Computed values

DFT-r2SCAN predicts that rhombohedral Li3Ti3V5Co8Si8 (space group R3m, No. 160) has a density of 5.54 g/cm^3, a formation energy with respect to competing phases of 29 meV per atom and a cohesive energy of 4.90 eV per atom.

DFT-r2SCAN predicts that monoclinic Ti5TaC6 (space group C2/m, No. 12) has a K0 of 276 GPa.

band alignment (HSE06, as a correction to r²SCAN+rVV10) gives the (1 0 0) monoclinic Ge2SiO6 surface (space group C2/m, No. 12) (against: GaAs) a conduction-band discontinuity with respect to GaAs (HSE06 hybrid functional, lowest-energy surface) of -0.52 eV, a HSE06 hole injection barrier from GaAs at the lowest-energy surface of 4.45 eV and a barrier height min(Φe, Φh) from GaAs at the HSE06 level of -0.52 eV.

r²SCAN+rVV10 gives monoclinic InVO4 (space group C2/m, No. 12) a V/N of 13.7 Å3/atom. Measurements on InVO4 (Cmcm) find a volume of 13.53 Å³/atom (diffraction).

r²SCAN+rVV10 gives monoclinic RbGeI2Cl (space group Cm, No. 8) a density of 4.00 g/cm^3, a formation energy with respect to competing phases of 36 meV per atom and a cohesive energy of 2.90 eV per atom.

DFT-r2SCAN gives the (0 0 1) tetragonal TaAg6Al2 surface (space group I4/mmm, No. 139) a WF of 4.15 eV.

DFT-r2SCAN gives the (0 0 1) tetragonal HfPt5Be surface (space group P4/mmm, No. 123) a surface energy of 1.81 J/m^2.

DFT-r2SCAN gives the (0 0 1) tetragonal Lu2Si2O7 surface (space group P43212, No. 96) an ionization potential (IP) of 6.00 eV.

DFT-r2SCAN gives cubic Sb4SiS8 (space group F-43m, No. 216) a theoretical direct band gap of 1.84 eV.

DFT-HSE06 gives triclinic CsSe3S3 (space group P1, No. 1) a theoretical direct band gap of 2.19 eV.

G0W0 from r²SCAN (with r²SCAN's spin-orbit coupling added) predicts that rhombohedral CdIn4As4Se (space group R3m, No. 160) has a theoretical lowest direct G₀W₀ quasiparticle gap including SOC of 0.24 eV and a theoretical difference between the direct and fundamental band gaps (G0W0+SOC) of 0.00 eV.

DFT-r2SCAN predicts that the (0 1 0) orthorhombic Mg4MnTaN6 surface (space group Fdd2, No. 43) (slab: large) has a chlorine adsorption energy calculated with the r²SCAN functional of -0.19 eV.